Sb2OCl8 [P-1] by r2SCAN+D3 → formation enthalpy -0.85 eV atom⁻¹
orthorhombic lithium sulfocyanate [Pnma] by DFT-PBE → formation enthalpy -0.35 eV atom⁻¹
cubic LiCo2Ge [Fm-3m] by DFT-r2SCAN → formation enthalpy -0.07 eV atom⁻¹
Cs3BiF6 [Fm-3m] by DFT-PBE → formation enthalpy -2.62 eV atom⁻¹
Ti7Fe9Al2 [R-3m] by DFT-r2SCAN → formation enthalpy -0.24 eV atom⁻¹
trigonal zinc tetracyanidoborate [P-3m1] by r2SCAN+rVV10 → formation enthalpy 0.21 eV atom⁻¹
LaPtSb [F-43m] by DFT-PBE → formation enthalpy -1.16 eV atom⁻¹
monoclinic Li2FeO3 [C2/c] by r2SCAN+U → formation enthalpy -1.85 eV atom⁻¹
monoclinic ScGeBO5 [C2/c] by DFT-r2SCAN → formation enthalpy -2.67 eV atom⁻¹
rhombohedral Cs2BaEuI6 [R3] by DFT-PBE → formation enthalpy -1.67 eV atom⁻¹
tetragonal osmium(IV) oxide [P42/mnm] by DFT-r2SCAN → formation enthalpy -1.05 eV atom⁻¹; vs measured: formation enthalpy -294.7 kJ/mol (298 K, Kubaschewski thermochemical tables)
triclinic FeThI5Cl [P1] by r2SCAN+U → formation enthalpy -1.19 eV atom⁻¹